Compound & Symmetry & Case & Method & Remark & Result & measured \\
\hline
orthorhombic BaCuAuP₄ & Fdd2, #43 & - & HSE06 & - & calculated band gap 0.75 eV & - \\
orthorhombic Sn₂SiGe₃ & Pmm2, #25 & substitutional N on the Ge site (next to 2 Ge and 2 Si), 1 in 12 & r²SCAN+SOC & doubtful: it includes the strain energy of another functional's geometry & substitution energy 1.76 eV & - \\
tetragonal ordered PtCoSi₀.₅Ge₀.₅ & P4mm, #99 & substitutional Ga on the Si site, 1 in 4 & PBEsol & - & substitution energy 1.19 eV & - \\
tetragonal UCu₂Si₂(100) surface & I4/mmm, #139 & 7.8 Å film & PBEsol & - & calculated band gap 0.00 eV & bulk UCu2Si2 (I4/mmm): band gap 0 eV (a metal, no gap) \\
GeS2 & P42/nmc & - & r²SCAN+D3(BJ) & - & calculated widest gap near the Fermi level 1.565 eV; calculated gap between filled and empty levels 1.565 eV & GeS2 (amorphous): optical gap 3.15 eV \\
Y2GaTe & C2/c & - & PBEsol & - & density of states within about 0.4 eV of the Fermi level 0.600 states/eV per atom & - \\
orthorhombic SrO₄Cl₂ & Ccce, #68 & sheet, 2 layers & HSE06+D3 & - & mean distance to the nearest neighbour 1.702 Å; height between the outermost atoms 11.07 Å; mean spacing of the layers 6.646 Å & - \\
Ti3NbRu4 & P4/mmm & (110) surface, 10.8 Å film & r2SCAN & - & mean distance to the nearest neighbour 2.596 Å; distance between the film's outermost nuclei 9.073 Å; shortest distance between two atoms 2.472 Å & - \\
fergusonite YTaO₄ & C2/c, #15 & substitutional Br on the O site (3-fold site), 1 in 16 & DD-PBE0 & - & calculated widest gap near the Fermi level 3.252 eV; calculated gap between filled and empty levels 1.990 eV; net spin moment of the cell 1 μB & undoped YTaO4 (C2/c): band gap 5.0 eV (transmittance) \\
TlC4O2F2 & P-1 & - & HSE06 & - & calculated widest gap near the Fermi level 4.106 eV; calculated gap between filled and empty levels 4.106 eV & - \\
orthorhombic KLiSeO₄ & Imm2, #44 & - & PBEsol & - & volume 18.7 Å³ per atom & - \\
tetragonal AgCuHgGeTe₄ & I4̄, #82 & substitutional In on the Ge site, 1 in 4 & r2SCAN & - & substitution energy -0.81 eV & - \\
orthorhombic Nb₂AuC & Cmcm, #63 & - & PBEsol+DMFT & - & calculated band gap 0.00 eV & - \\
monoclinic Sr₂CaRuO₆ & P2₁/c, #14 & substitutional Ir on the Ru site, 1 in 4 & PBEsol & doubtful & density of states within about 0.4 eV of the Fermi level 0.375 states/eV per atom; spin polarisation near the Fermi level 43.97 %; net spin moment of the cell 3.008 μB; largest spin moment on one atom 1.139 μB & - \\
Al2BP2As & P3m1 & (11-20) surface, 7.4 Å film & HSE06 & - & ionization energy 5.80 eV & - \\
monoclinic Ga₂AlP₂Sb(010) surface & Cm, #8 & 4.0 Å film & PBEsol+D3(BJ) & - & ionization energy 5.46 eV & - \\
orthorhombic TlBr & Cmcm, #63 & sheet, 2 layers & r²SCAN+rVV10 & - & mean distance to the nearest neighbour 3.087 Å; height between the outermost atoms 9.639 Å; mean spacing of the layers 6.167 Å & - \\
hexagonal Hf₄ZnN₂S & P6̄m2, #187 & neutral S vacancy defect, 32-atom cell, from the pure elements & HSE06 & doubtful: it includes the strain energy of another functional's geometry & formation energy 3.77 eV & - \\
tetragonal Sr₅Au₄Ge(101) surface & P4/mmm, #123 & 11.0 Å film & HSE06 & - & calculated band gap 0.00 eV & - \\
orthorhombic TiVO₄(100) surface & Pmma, #51 & 7.6 Å film & BEEF-vdW & - & work function 5.22 eV & - \\
Hf5Ga2C3 & C2/m & Si substituting for C (site 2 of 2), 1 in 9 & HSE06 & - & density of states within about 0.4 eV of the Fermi level 0.232 states/eV per atom & - \\
BaNi2Ge & P63/mmc & (10-10) surface, 3.6 Å film & PBEsol & - & surface energy 1.44 J/m² & - \\
tetragonal LaSc₂Al₃(110) surface & P4/mmm, #123 & 7.3 Å film & r2SCAN & - & work function 3.58 eV & - \\
Fe3PdNi6 & P21/m & - & PBEsol & - & lowest optical phonon at the zone centre (negative if imaginary) 103.3 cm⁻¹ & - \\